When Lu3Cu3SeS5 [P31m] (+3% shear strain between [1-100] and [11-20]) is calculated with DFT-HSE06 (remark: doubtful: the k-points may have missed a band edge, or a crossing of bands), the theoretical energy band gap is 2.44 eV.
When monoclinic Ag3 As2 O8 Sc1 [C2/m] is calculated with DFT-PBEsol, the average volume per atom is 13.2 Å³ per atom.
When keatite (silica) [P4₃2₁2] (+1.5% [001] uniaxial strain) is calculated with DFT-PBEsol, the mean transverse normal strain is -0.325 %.
When NiAs-type aluminum arsenide [P6₃/mmc] (biaxially strained by -1% in the (0001) plane) is calculated with DFT-r2SCAN, the cell length a is 3.723 angstrom, the c lattice constant is 5.953 angstrom, the D_calc is 4.735 g/cm3, the mean NN distance is 2.615 angstrom, the smallest first-neighbour distance of arsenic is 2.615 angstrom and the distance from arsenic to the furthest atom in its first coordination sphere is 2.615 angstrom. As measured, unstrained AlAs (cubic, F-43m) has a density of 3.76 g/cm³ (300 K).
When AuZn5 [P21/m] (-1.5% biaxial strain in the (010) plane) is calculated with PET-OMat-S (machine-learned potential), the average volume per atom is 15.5 Å³ per atom.
When rhombohedral Cu6 Sn1 [R-3m] is calculated with PET-OMAD-S (machine-learned potential), the elastic modulus C11 is 215.3 GPa, the elastic modulus C12 is 99.47 GPa, the elastic modulus C13 is 84.83 GPa, the elastic modulus C33 is 185.9 GPa and the elastic modulus C44 is 25.91 GPa.
We ran SevenNet-l3i5 (machine-learned potential) on hexagonal Bi2 Cd1 Hf6 [P-62m] (remark: doubtful: it relaxed to a cell whose proportions differ from the given one's by over 8%; without LO-TO splitting) and found that its top zone-centre optical mode is 180 1/cm.
We ran MN15-L on Li4CdN2 [C2/m] (+2.4% biaxial strain in the (0001) plane) and found that its lowest photon energy hν with α ≥ 10 μm⁻¹ is 2.170 eV, its R(589 nm) is 29.46 %, its real refractive index (589 nm) is 3.328, its real refractive index (193 nm) is 1.384 and its extinction coefficient κ (λ = 193 nm) is 1.109.
We ran AM05 on M-niobium pentoxide (+2% [110] uniaxial strain) and found that its theoretical lowest direct bandgap is 2.185 eV. Experimentally, unstrained Nb2O5 (orthorhombic T-phase, Pbam) has a band gap of 3.42 eV (powder, UV-vis spectroscopy).
When LaPt3 [Pm-3m] is calculated with AM05, the density of electronic states g(E) within roughly 0.2 eV on either side of the Fermi level is 0.611 states/eV per atom and the ⟨v_F⟩ is 4.363 10⁵ m/s.
We ran HSE06+D3 on trigonal ZnGa₂S₄ (zinc thiogallate) [P-3m1] (pressure: 2 GPa) and found that its electron effective mass is 0.25 m_0.
When monoclinic Al2 Ba3 In4 [C2/m] (pressure: 6 GPa) is calculated with r2SCAN+SOC, the density of electronic states g(E) within roughly 0.2 eV on either side of the Fermi level is 0.442 states/eV per atom.
We ran RPA@r2SCAN on orthorhombic Al2 Ga1 N4 Sc1 [Cmmm] and found that its formation enthalpy is -1.19 eV/atom.
When C10CdMn2O10 [P-1] is calculated with rVV10 (remark: doubtful), the electron effective mass is 3.82 m_0.
We ran rMS-RPBEl on Ni6Pd2Sn3Sb [Pmm2] and found that its density of electronic states g(E) within roughly 0.4 eV on either side of the Fermi level is 0.651 states/eV per atom.
We ran PET-MAD-S 1.6 (machine-learned potential) on rhombohedral As2 Na1 Sn2 [R-3m] (+1.5% [1-100] uniaxial strain) and found that its average volume per atom is 25.8 Å³ per atom. As measured, unstrained As2 Na1 Sn2 (R-3m) has a volume of 25.55 Å³/atom (diffraction).
When tetragonal Ag12 Cr2 Mo1 [I4/m] is calculated with PET-OMat-S (machine-learned potential), the K_0 is 85 GPa.
We ran PET-OMat-S (machine-learned potential) on tetragonal Ge3 Pt1 Sr1 [I4mm] and found that its average volume per atom is 21.1 Å³ per atom.
We ran DFT-PBEsol on trigonal Ag1 Lu1 Mo2 O8 [P-3m1] (pressure: 10 GPa) and found that its harmonic mean of the directional hole effective masses is 3.555 m_0.
When trigonal In3 N6 Sc2 Y1 [P3m1] is calculated with MS2, the theoretical lowest direct bandgap is 1.675 eV.
When Al8P5As3 [Amm2] is calculated with DFT-r2SCAN, the K_0 is 85 GPa.
When monoclinic benzene (C₆H₆) [P2₁/c] is calculated with rVV10, the average volume per atom is 9.2 Å³ per atom. When C6H6 (P21/c) is measured, the volume is 8.51 Å³/atom (296 K, diffraction).
We ran rev-vdW-DF2 on monoclinic Se4 Sn1 Ti1 [C2/m] and found that its formation enthalpy is -0.69 eV/atom.
When orthorhombic Al3 Ga2 P8 Sc3 [Cmm2] is calculated with PET-OMAD-S (machine-learned potential), the frequency of the lowest Γ-point optical mode (negative values denote imaginary frequencies) is 42.03 1/cm.
We ran TM on orthorhombic Cu1 Ir4 Ni3 [Amm2] and found that its density of electronic states g(E) within roughly 0.4 eV on either side of the Fermi level is 1.296 states/eV per atom.
We ran r2SCAN+D4 on CdI2-type silicon disulfide [P-3m1] and found that its average volume per atom is 18.3 Å³ per atom. In the lab, SiS2 (I-42d) shows a volume of 21.34 Å³/atom (diffraction).
We ran MACE-MPA-0 (machine-learned potential) on tetragonal Hg2 Mg2 Te5 Zn1 [I-4m2] and found that its formation enthalpy is -0.52 eV/atom.
We ran SG4 on hexagonal K1 Se2 V1 [P6₃/mmc] (lattice parameters set to KNbSe₂ values) and found that its elastic modulus C33 is 107.3 GPa, its elastic modulus C44 is 30.10 GPa, its polycrystalline Poisson's ratio ν (Hill average) is 0.201, its polycrystalline longitudinal sound velocity is 4.381 km s⁻¹, its S-wave velocity of the polycrystalline material is 2.679 km s⁻¹ and its Θ_D (elastic) is 313.7 K.
We ran PBEsol+DMFT on tetragonal Fe1 Ni1 Pt2 [P4/mmm] (+1.5% biaxial strain parallel to (001), zero out-of-plane strain) and found that its maximum dynamically screened moment of a d shell in the paramagnetic state is 2.873 μ_B and its largest instantaneous d-shell moment m_inst is 3.023 μ_B.
When hexagonal CoB (cobalt monoboride) [P-6m2] (lattice parameters set to RuB values) is calculated with PBEsol+SOC, the theoretical energy band gap is 0.00 eV. Experimentally, unstrained CoB (Pnma) has a band gap of 0 eV (a metal, no gap).
When rhombohedral Ge1 O4 Sc2 [R-3m] (pressure: 3 GPa) is calculated with DFT-PBEsol, the harmonic mean of the directional hole effective masses is 2.158 m_0.
When Hf2CrNi [P4/mmm] (on the lattice of Hf2CrPt) is calculated with DFT-PBEsol, the elastic modulus C12 is 93.35 GPa, the elastic modulus C13 is 80.48 GPa, the elastic modulus C33 is 180.3 GPa, the elastic modulus C44 is 47.06 GPa, the largest atomic spin magnetic moment is 0.932 μ_B and the polycrystalline Poisson's ratio ν (Hill average) is 0.328.